Calculated properties

the BaMgAuAg(112̄0) surface [R3m, #160] (thickness t = 9.5 Å) was studied in LDA, where its vacuum work function equals 2.82 eV. Within HSE06, a (110) surface slab of ordered In₀.₅Ga₀.₅Bi (roughly 13 angstroms thick, using the ordered phase's crystallographic axes) is found to have a vacuum work function of 4.05 eV. the CsMo₃S₃(101̄0) surface [P6₃/m, #176] (thickness t = 8.0 Å) was studied in LDA, where its vacuum work function equals 2.88 eV. Within PBEsol, the Co₃Pt₃Ni₂(100) surface [Immm, #71] (thickness t = 7.3 Å) is found to have a vacuum work function of 5.11 eV. The (11-20) surface of MgSc2Pd4Sn [R-3m] (11.4 Å film) was studied in HSE06, where its vacuum work function equals 3.94 eV. Within r²SCAN, a (110) surface slab of Ti₂CO (roughly 8 Å in thickness, outermost Ti sites occupied by V) (remark: doubtful) is found to have a vacuum work function of 4.18 eV. the rock-salt TaC(001) surface (thickness t = 6.7 Å) was studied in rev-vdW-DF2, where its vacuum work function equals 3.82 eV. Experimentally, the (001) surface of TaC (Fm-3m) has a work function of 4.3 eV ((001) face, experiment quoted from Aizawa). Within LDA, the Ti₃GeC(110) surface [Cmcm, #63] (thickness t = 9.1 Å) is found to have a vacuum work function of 3.35 eV.